Computed values

crystal, space group, theory, remark, ΔE_f [eV/atom], expt.
Ti3Co2Cu, P-3m1, DFT (r2SCAN), -, -0.30, -
ScNi4Cu, F-43m, MACE-MPA-0 (machine-learned potential), -, -0.31, -
Pb3GeS4, Amm2, DFT (r2SCAN), -, -0.54, -
SbInO3, R3c, DFT-PBEsol, -, -1.42, -
Pb4SnTe5, Immm, hybrid DFT (HSE06), -, -0.43, -
CaMgGe, P63mc, rMS-RPBEl, doubtful: it includes the strain energy of another functional's geometry, -0.45, -
ScAgS2, C2, PET-OMAD-S (machine-learned potential), -, -1.26, -
orthorhombic chromium monoboride, -, RPA@PBEsol, doubtful: it includes the strain energy of another functional's geometry, -0.50, "formation enthalpy -78.9 kJ/mol, or -0.409 eV/atom (orthorhombic, 298 K)"
HfSb2 (hafnium diantimonide), I4/mcm, MS-B86bl, -, -0.46, -
Mg2LaZnP3, P63/mmc, PET-MAD-S 1.6 (machine-learned potential), -, -1.01, -
Hf3ZrCN3, P3m1, DFT-PBEsol, -, -1.60, -
Ba3Fe2PbO9, P-3m1, mBEEF, not the ground state; doubtful: it includes the strain energy of another functional's geometry, -2.05, -
BaAuP, P63/mmc, PET-MAD-S 1.6 (machine-learned potential), -, -1.05, -
BaCa2Bi2, P-3m1, DFT-PBEsol, -, -0.94, -
Rb4PI, R-3m, PET-OMat-S (machine-learned potential), -, -0.64, -
LiSr2AsO, P4/mmm, DFT-PBEsol, -, -1.70, -
Li4CuBr5, R3m, vdW-DF-cx, -, -1.51, -
Mg2NiAu4, I4/mmm, r²SCAN+rVV10, -, -0.31, -
Al3As2P, Imm2, PBEsol+D3, doubtful: it includes the strain energy of another functional's geometry, -0.47, -
Mg2AuCu3, R-3m, DFT (LDA), -, -0.25, -
ordered Cd0.25Hg0.75Se0.25Te0.75, R3m, optB88-vdW, -, -0.17, -
MgY2Ag, P4/mmm, OFR2, -, -0.21, -
CaMgAg4, F-43m, hybrid DFT (HSE06), doubtful: it includes the strain energy of another functional's geometry, -0.19, -
ZrPd3, I4/mmm, r²SCAN+SOC, -, -0.80, ZrPd3 (P63/mmc): formation enthalpy -338 kJ/mol
Li3YSc2S3Te3, P31m, DFT-PBEsol, -, -1.48, -
BaCdIn3, I4mm, DFT-PBEsol, -, -0.40, -
MgScAgNi, F-43m, hybrid DFT (HSE06), -, -0.25, -
YScAg2, Fm-3m, DFT (LDA), -, -0.33, -
CuCNS, P63mc, DFT (LDA), doubtful: it includes the strain energy of another functional's geometry, 0.10, -
ordered Ga0.6Al0.4As0.8Sb0.2, R3m, DFT-PBEsol, -, -0.28, -
Ti6Se5O, P-62m, MACE-MPA-0 (machine-learned potential), -, -1.15, -
In3AsSb2, P-4m2, DFT-PBEsol, -, -0.09, -